Pb2 Se2 Te1 Zn1 (P-3m1, No. 164)
functional: DFT-LDA
density of states within about 0.2 eV of the Fermi level: 0.053 states/eV per atom

Nb1 V1 W1 (P-3m1, No. 164), [0001]–[1-100] shear strain: +5.4%
functional: r2SCAN meta-GGA
lowest optical phonon at the zone centre (negative if imaginary): 130.6 cm⁻¹

Cu1 O1 (P4_2/mmc, No. 131), (100)-plane biaxial strain: +4.5%, cell clamped out of plane
functional: GGA-PBEsol
density of states within about 0.2 eV of the Fermi level: 0.580 states/eV per atom
mean Fermi velocity: 2.826 10⁵ m/s
energy relative to the unstrained cell: 52.16 meV/atom
mean in-plane stress, positive in tension: 15.60 GPa

Al1 As1 S1 Zn1 (R3m, No. 160)
functional: r2SCAN meta-GGA
lattice constant a: 3.930 Å
lattice constant c: 19.07 Å
density: 3.894 g/cm³
mean distance to the nearest neighbour: 2.358 Å
shortest distance from S to its first shell of neighbours: 2.304 Å
longest distance from S to its first shell of neighbours: 2.413 Å

Ag1 Pd1 Zr4 (P4/mmm, No. 123)
functional: HSE06 hybrid DFT
volume: 20.7 Å³/atom

Cr1 Pb3 Se1 Te3 (R3m, No. 160)
functional: AM05
net magnetic moment: 0.50 μB/atom

B1 Ni1 Rh2 Ti1 (P4/mmm, No. 123)
functional: r2SCAN meta-GGA
density of states within about 0.2 eV of the Fermi level: 0.818 states/eV per atom
spin polarisation near the Fermi level: 79.91 %
largest spin moment on one atom: 0.714 μB
Drude plasma energy (mean over directions): 2.924 eV
Drude plasma energy (in the basal plane): 2.976 eV
Drude plasma energy (along c): 2.819 eV

Ga1 Li1 S2 (P-4m2, No. 115)
functional: GGA-PBEsol
computed band gap: 2.19 eV
lab value: Ga1 Li1 S2 (Pna21): band gap 3.93 eV (300 K, optical absorption)

BeLiAgGeS4 (I-4)
functional: HSE06 hybrid DFT
density: 3.547 g/cm³
mean distance to the nearest neighbour: 2.237 Å
lattice constant a: 5.060 Å
lattice constant c: 11.87 Å
mean distance from the Li site to its 4 nearest neighbours: 2.423 Å

Zr2Ta2Pt (I4/mmm)
functional: GGA-PBEsol
lowest optical phonon at the zone centre (negative if imaginary): 81.84 cm⁻¹
resistivity from phonons at 300 K (in the basal plane): 24.37 μΩ cm
resistivity from phonons at 300 K (along c): 32.84 μΩ cm
electron-phonon coupling constant λ: 0.586
electrons' mean free path at 300 K: 3.921 nm

B4 Ti1 Zr1 (P6/mmm, No. 191), 2/2 SL
functional: GGA-PBEsol
resistivity from phonons at 300 K (in the basal plane): 5.590 μΩ cm
resistivity from phonons at 300 K (along c): 8.034 μΩ cm
electron-phonon coupling constant λ: 0.125
electrons' mean free path at 300 K: 41.08 nm

Ca1 N4 Sr1 Ti2 (P4mm, No. 99)
functional: HLE17
remark: doubtful
mean electron effective mass: 0.37 m_e